DFT results

Compound; Symmetry; System; expt.; Functional; Remark; Result
cubic HfO2; Fm-3m, No. 225; -; volume = 11.15 Å³/atom (diffraction); DFT-PBEsol; -; volume 10.7 A^3/atom
B7P2Bi3Sb2; R3m, No. 160; at 2.5 GPa; -; DFT-PBEsol; -; volume 16.6 A^3/atom
InGa6P7; Imm2, No. 44; +2.4% biaxial strain in the (001) plane; -; DFT-HSE06; -; theoretical VBM–CBM gap 1.88 eV
KBrI2; P63/mmc; -; -; PET-MAD-S 1.6 (machine-learned potential); without LO-TO splitting; highest Γ-point phonon frequency 172 1/cm
La2Ru2SiGe; Imma; -; -; DFT-HSE06; -; theoretical VBM–CBM gap 0.00 eV
WCoCu; Imm2, No. 44; on the lattice of WCoPt; -; PET-OMat-S (machine-learned potential); -; lowest optical phonon frequency at Γ (imaginary shown as negative) 110.2 1/cm
PN2Cl5; P1; -; -; DFT (LDA); doubtful: it includes the strain energy of another functional's geometry; formation enthalpy -0.61 eV per atom
HP1-SiS2; -; at 2 GPa; -; rVV10; -; lowest optical phonon frequency at Γ (imaginary shown as negative) 89.87 1/cm